Calculated properties

| formula | space group | system | method | remark | result | experimental value |
|---|---|---|---|---|---|---|
| TlPbI3 | Cmcm | on the r2SCAN+rVV10 structure | HSE06 | - | calculated band gap 2.8 eV | band gap 2.3 eV |
| chromium(III) fluoride | R-3c | - | r²SCAN | - | lattice constant a 4.913 Å; lattice constant c 13.293 Å | a = 4.986, c = 13.214 Å (time-of-flight neutron powder diffraction) |
| calcite-type magnesium carbonate | - | - | PBE0, Reuss's bound, as under hydrostatic pressure | - | bulk modulus 109 GPa | bulk modulus 103 GPa (magnesite) |
| rock-salt silver bromide | Fm-3m | - | LDA | - | lattice constant a 5.585 Å | a = 5.774 Å (fcc) |
| spinel iron chromite | - | - | HSEsol | - | isotropic shear modulus 68.2 GPa; isotropic Young's modulus 184 GPa; isotropic Poisson's ratio 0.353; elastic constant C11 270 GPa; elastic constant C12 179 GPa; elastic constant C13 179 GPa | shear modulus 104.9 GPa (chromite, spinel, single crystal, 298 K), C11 322.5 GPa (chromite, single crystal, 298 K), C12 144 GPa (chromite, spinel, single crystal, 298 K) |
| tetragonal bismuth oxybromide | P4/nmm | - | RPBE | it relaxed far from the starting structure; the highest of several in any direction | LO phonon at Γ 481 cm⁻¹ | - |
| B2 ScIr | - | - | PET-MAD (a learned potential that was trained on r2SCAN), at its own relaxed structure and not DFT's | - | volume 17 Å³ per atom | volume 16.48 Å³/atom (diffraction) |
| Ca3Fe2Si3O12 | Ia-3d | - | PET-OMat, Reuss's bound at 300 K, on a structure that the potential relaxed and DFT didn't | - | bulk modulus 131 GPa | bulk modulus 159 GPa (andradite, single crystal, isothermal, static compression) |
| Hg$_3$AsS$_4$Cl | P6$_3$mc | - | PBEsol | - | calculated band gap 1.4 eV | optical gap 2.41 eV (taken as an indirect gap, at room temperature, from a Tauc plot of absorption, on a single crystal) |
| NaOsO$_3$ | Pnma | - | r2SCAN+D4 | - | spin moment of Os 1.03 μB | ordered moment 1 μB (perovskite, for Os) |
| FeB-type YPt | - | - | rVV10 | - | volume 23 Å³ per atom | - |
| beryllium iodide | I4$_1$/acd | - | HSE06 | it relaxed far from the starting structure | calculated least direct gap 5.22 eV | - |